DFT results

AsIn3NP in P3m1, no. 156 / LAK / N(E) within ~0.2 eV of EF 0.093 states/eV per atom
Hf3N8Si3 in Pm, no. 6, lattice parameters set to Ge3Si3N8 values / HSE06@PBE / computed band-gap energy 2.62 eV
indium gallium aluminum selenide In2GaAlSe6 in Cm, no. 8 / SevenNet-0 (machine-learned potential) (remark: without LO-TO splitting) / highest Γ-point phonon frequency 276 cm^-1
TaPt2Si3 in Pmc21 / r²SCAN / volume per atom 15.3 Å³ per atom
hexagonal Laves phase Cr2Ta, P = 5 GPa / SevenNet-l3i5 (machine-learned potential) (remark: without LO-TO splitting) / highest Γ-point phonon frequency 355 cm^-1
sodium zinc germanide Na2ZnGe in Cmcm, no. 63, strained +3.6% in shear between [010] and [100] / PBE / computed band-gap energy 0.00 eV
lithium bismuthate in R32, no. 155 / PBEsol (remark: doubtful: the gap is so narrow that the bands may be inverted) / electron band mass 0.20 m_0
nickel disilicide in Fm-3m, no. 225, +2.4% strain along the [001] axis, no transverse cell relaxation / LAK / N(E) within ~0.2 eV of EF 0.275 states/eV per atom / mean carrier speed at the Fermi energy 6.754 10⁵ m/s / strain energy Es 5.022 meV/atom / uniaxial normal stress (compression negative) 4.329 GPa
Li4NbO6Sb in C2, no. 5 / PBE / avg. NN distance at the Nb site (6 neighbors) 2.021 Å
Co-Fe compound CoFe in P-6m2, no. 187, -0.5% isotropic strain within the (0001) plane / WC / N(E) within ~0.2 eV of EF 1.607 states/eV per atom / mean carrier speed at the Fermi energy 2.250 10⁵ m/s / spin polarization near the Fermi level -46.66 % / largest single-site spin moment (m_max) 2.259 μB; vs expt.: unstrained Fe0.5Co0.5 (B2, Pm-3m): ordered moment = 3 μB (for Fe, ordered alloy, approximate value, polarised neutron diffraction)
As2Ga2InN in P3m1, no. 156 / PBEsol / volume per atom 20.8 Å³ per atom
tantalum niobium phosphide TaNbP2 in Imm2, no. 44, Imm2 chemical order, 17% hetero-pairs / PBE / density 8.751 g/cc / average distance from each atom to its closest neighbor 2.537 Å / lattice parameter a 3.338 Å / unit-cell parameter b 3.342 Å / c 34.27 Å
molybdenum vanadium tungsten sulfide Mo2VWS8 in P-6m2, no. 187 / LDA (remark: doubtful: it includes the strain energy of another functional's geometry) / E_f -1.17 eV/atom
lithium tantalum niobium oxide Li2TaNbO6 in R-3, no. 148, uniaxially strained by +1.5% along [11-20] / PBE / lattice parameter a 5.224 Å / c 13.79 Å / density 5.820 g/cc / average distance from each atom to its closest neighbor 2.000 Å / shortest bond length from Nb to its first coordination sphere 1.992 Å / maximum distance from Nb to its first-shell neighbors 2.004 Å
TaVF in Cm, +3% biaxial strain in the (001) plane / PBEsol / volume per atom 13.9 Å³ per atom
Zn3GeO4 in R3m, +0.5% biaxial strain in the (0001) plane / rev-vdW-DF2 / strain energy Es 0.379 meV/atom / mean biaxial stress (tension positive) 1.143 GPa
magnesium zinc selenide MgZnSe2 in P3m1, no. 156, P3m1 chemical order, 12% hetero-pairs / GLLB-SC / computed band-gap energy 3.00 eV
lutetium nickel phosphide Lu2Ni12P7 in P-6, no. 174, +3% isotropic strain within the (0001) plane / PET-OMAD-S (machine-learned potential) / volume per atom 12.2 Å³ per atom
titanium molybdenum nitride TiMoN2 in P-3m1, no. 164, uniaxially strained by +3% along [1-100] / PBE / N(E) within ~0.2 eV of EF 0.331 states/eV per atom / mean carrier speed at the Fermi energy 3.280 10⁵ m/s / strain energy Es 11.63 meV/atom / uniaxial normal stress (compression negative) 12.38 GPa
CN2Ta3 in C2/m, no. 12, uniaxially strained by +1% along [100] / PET-OMAD-S (machine-learned potential) / strain energy Es 1.303 meV/atom / uniaxial normal stress (compression negative) 3.817 GPa
Ge2N8Si3Sn in C2, no. 5, -1.6% isotropic strain within the (001) plane / PET-OMat-S (machine-learned potential) / strain energy Es 7.573 meV/atom / mean biaxial stress (tension positive) -6.952 GPa
barium titanium hafnium oxide BaTi2HfO6 in R32, no. 155 / MACE-MPA-0 (machine-learned potential) (remark: without LO-TO splitting) / highest Γ-point phonon frequency 598 cm^-1
tantalum niobium vanadium oxide TaNbV2O10 in Pm, no. 6, -1.2% isotropic strain within the (100) plane / r²SCAN / lowest q = 0 optical phonon frequency ν_opt (minus sign if imaginary) 34.54 cm^-1 / ⟨ε∞⟩ 4.951 / long-wavelength index of refraction (isotropic average) 2.225
indium gallium aluminum antimonide In2GaAl3Sb6 in Cm, no. 8 / PBE (remark: doubtful: the gap is so narrow that the bands may be inverted) / directionally averaged hole effective mass (harmonic mean) 0.049 m_0
strontium titanium niobium oxide Sr2TiNbO6 in P4/mmm, no. 123 / PBEsol / E_f -3.11 eV/atom
NaHZnSiO4 in P212121, +0.75% biaxial strain in the (100) plane / HSE06@PBE / computed smallest direct gap 5.404 eV
manganese niobium arsenide MnNbAs2 in P-3m1, no. 164, +1% isotropic strain within the (0001) plane / LDA / N(E) within ~0.2 eV of EF 0.673 states/eV per atom / mean carrier speed at the Fermi energy 2.910 10⁵ m/s / spin polarization near the Fermi level -21.18 % / largest single-site spin moment (m_max) 2.108 μB
rock-salt rubidium chloride / GW (G₀W₀@LDA) / computed smallest direct gap 7.712 eV; vs expt.: band gap = 8.5 eV (NaCl structure)
C2Si9Sn in Cm, no. 8, uniaxially strained by -2% along [010] / PBEsol / N(E) within ~0.4 eV of EF 0.150 states/eV per atom / uniaxial normal stress (compression negative) -2.753 GPa
AgAsSe2 in R-3m, no. 166, P = 0.5 GPa / r2SCAN+D3(BJ) (remark: doubtful: the gap is so narrow that the bands may be crossed or inverted) / computed smallest direct gap 0.962 eV; vs expt.: AgAsSe2 (rocksalt (B1), Fm-3m) at ambient pressure: band gap = 0.9 eV
PtPb4 in Ccce / PET-MAD-S 1.6 (machine-learned potential) / volume per atom 28.2 Å³ per atom; vs expt.: PtPb4 (P4/nbm): volume = 26.55 Å³/atom (diffraction)
GeSb2Se4 in I-4m2 / PET-OMAD-S (machine-learned potential) (remark: without LO-TO splitting) / highest Γ-point phonon frequency 148 cm^-1